Calculated properties

Compound	Space group	System	lab value	Method	Remark	Result
MgCdTe2	I-42d	-	-	r²SCAN and r²SCAN+rVV10	-	largest Pockels coefficient 4.26 pm/V; largest n3r 62.8 pm/V; largest n3r over the permittivity along the field 7.27 pm/V
cubic Cl2Hg3Se2	I213, cubic	300 K	-	r²SCAN+rVV10	-	lattice thermal conductivity 0.62 W/(m K); isotopically pure lattice thermal conductivity 0.62 W/(m K); lattice thermal conductivity in 100 nm grains 0.48 W/(m K); lattice thermal diffusivity 0.41 mm²/s; isochoric heat capacity 1.51 MJ/(m³ K); heat capacity weighted anharmonic linewidth percent of frequency 5.7
orthorhombic ruthenium diboride (RuB2)	Pmmn, orthorhombic	-	-	HSE06+SOC	-	undoped Seebeck coefficient (c, 300 K) -4 μV/K; undoped Seebeck coefficient (c, 600 K) -9 μV/K; undoped Seebeck coefficient (c, 900 K) -15 μV/K
tetragonal Ag2CaO12P4	P4/nbm, tetragonal	-	-	r2SCAN	-	mean on site force constant (Ag) 61 N/m; mean on site force constant (Ca) 89 N/m; mean on site force constant (P) 998 N/m; mean on site force constant (O) 373 N/m
ε-gallium monoselenide	-	-	refractive index 2.993 (at 630 nm, in the basal plane, quoted from Abdullaev 1975), refractive index 2.506 (at 1000 nm, along c, Mueller-matrix imaging ellipsometry)	r2SCAN	-	refractive indices for light polarised (across c) 2.724; refractive indices for light polarised (along c) 2.392
BiGaTe	Pm	-	-	r²SCAN+rVV10 and r²SCAN	-	largest longitudinal e 0.29 C/m²; largest longitudinal d 12.2 pC/N; largest shear d 21.0 pC/N; size of hydrostatic d 9.3 pC/N; largest longitudinal g 131 mV m/N; largest thickness coupling k2 3.4 %
FeV2Se4	Cm	-	-	r²SCAN+U and HSE06	signs depend on the cell's orientation	piezoelectric stress coefficient (e21) -0.01 C/m²; piezoelectric stress coefficient (e22) -0.15 C/m²; piezoelectric stress coefficient (e23) 0.03 C/m²; piezoelectric stress coefficient (e24) 0.13 C/m²; piezoelectric stress coefficient (e25) 0.05 C/m²; piezoelectric stress coefficient (e26) 0.01 C/m²
orthorhombic AsSTm	Pnma, orthorhombic	-	-	r2SCAN	-	percent change of axes for 1 percent of volume (a) 0.37; percent change of axes for 1 percent of volume (b) 0.29; percent change of axes for 1 percent of volume (c) 0.33
orthorhombic NNbO3Sr2	Cmcm, orthorhombic	n-type conduction	-	HSE06+SOC	-	Seebeck coefficient at 600 K (doping 1e+18 per cm³) -539 μV/K; Seebeck coefficient at 600 K (doping 1e+19 per cm³) -341 μV/K; Seebeck coefficient at 600 K (doping 1e+20 per cm³) -146 μV/K
BiAlAsO6	P-31c	electrons	-	r²SCAN+SOC	The undoped crystal's own electrons and holes change the coefficient by 10 μV/K or more up to 10²¹ per cm³ at 300 K, up to 10²¹ at 600 K and up to 10²¹ at 900 K, and the second set's often at heavier doping and lower temperature too. Those values, of which some even have their sign reversed, hang on the overlap, and on giving electrons and holes the same relaxation time. r2SCAN can close a real gap. HSE06 gives these bands no gap	Seebeck coefficient at 900 K (doping 1e+18 per cm³) 12 μV/K; Seebeck coefficient at 900 K (doping 1e+19 per cm³) 12 μV/K; Seebeck coefficient at 900 K (doping 1e+20 per cm³) 12 μV/K; Seebeck coefficient at 900 K (doping 1e+21 per cm³) 9 μV/K
InPSe2S2	P1	at 300 K	-	r²SCAN+rVV10	-	lattice thermal conductivity (a) 2.6 W/(m K); lattice thermal conductivity (b) 2.6 W/(m K); lattice thermal conductivity (c) 3.2 W/(m K)
Rb2Sn(IO3)6	R-3	at 600 K	-	r2SCAN	-	lattice thermal conductivity within one 100 nm grain (a) 0.81 W/(m K); lattice thermal conductivity within one 100 nm grain (b) 0.81 W/(m K); lattice thermal conductivity within one 100 nm grain (c) 0.84 W/(m K)
tetragonal Ba3S5Si	I4/mcm, tetragonal	-	-	r²SCAN and r²SCAN+rVV10	-	highest polar longitudinal frequency 576 cm-1
orthorhombic YAl2N3 (yttrium aluminum nitride)	Cmc21, orthorhombic	-	-	HSE06	-	electronic permittivity 4.84; refractive index 2.20; birefringence 0.025; reflectance below the gap 0.141; electronic polarisability 9.98 Å³ per formula unit
hexagonal barium dihydride (BaH2)	P63/mmc, hexagonal	n-type conduction	-	r²SCAN+SOC	-	Seebeck coefficient at 300 K (doping 1e+18 per cm³) -504 μV/K; Seebeck coefficient at 300 K (doping 1e+19 per cm³) -310 μV/K; Seebeck coefficient at 300 K (doping 1e+20 per cm³) -136 μV/K; Seebeck coefficient at 300 K (doping 1e+21 per cm³) -36 μV/K
monoclinic Ba2SrGa2As4 (barium strontium gallium arsenide)	C2/m, monoclinic	600 K	-	r²SCAN+rVV10	-	frequency below which heat is carried (50%) 40 cm-1; frequency below which heat is carried (90%) 95 cm-1
alpha-osmium tetraphosphide	P21/c, monoclinic	-	-	r2SCAN	-	rms displacement along one axis at 298 K (Os) 0.048 Å; rms displacement along one axis at 298 K (P) 0.058 Å
tetragonal BaGd2PtO5 (barium gadolinium platinum oxide)	P4/mbm, tetragonal	-	-	r2SCAN	-	highest phonon frequency 725 cm-1; mean phonon frequency 269 cm-1; Debye temperature of the mean phonon frequency 517 K; widest phonon gap 125 cm-1; zero point energy 50.1 meV/atom; isochoric specific heat at 298 K 0.260 J/(g K)
tetragonal CuMg2GaS4 (copper magnesium gallium sulfide)	I-42m, tetragonal	600 K	-	r2SCAN	-	lattice thermal conductivity 3.0 W/(m K); isotopically pure lattice thermal conductivity 3.0 W/(m K); lattice thermal conductivity in 100 nm grains 2.0 W/(m K); lattice thermal diffusivity 1.5 mm²/s; isochoric heat capacity 1.95 MJ/(m³ K); heat capacity weighted anharmonic linewidth percent of frequency 5.3
triclinic Al2Se2Te2Zn	P1, triclinic	-	-	r2SCAN	-	powder d 22.7 pm/V; largest d with pump and harmonic polarised alike 35.6 pm/V; Miller ratio 0.130 pm/V
orthorhombic intermetallic Ca2Cu	Pnma, orthorhombic	-	-	r2SCAN	-	resistivity at 300 K (a) 19 μΩ cm; resistivity at 300 K (b) 15 μΩ cm; resistivity at 300 K (c) 16 μΩ cm
zinc blende cobalt mononitride	-	-	-	r2SCAN	-	mean phonon frequency (Co) 222 cm-1; mean phonon frequency (N) 512 cm-1
Pb3ZrTi2O9	Cm	-	-	r2SCAN	-	electronic permittivity 5.96; ionic permittivity 102; refractive index 2.44; birefringence 0.073; reflectance below the gap 0.175; electronic polarisability 30.1 Å³ per formula unit
orthorhombic Ag2Se2SnTe	Cmc21, orthorhombic	-	-	r²SCAN+rVV10	-	formation energy -0.20 eV/atom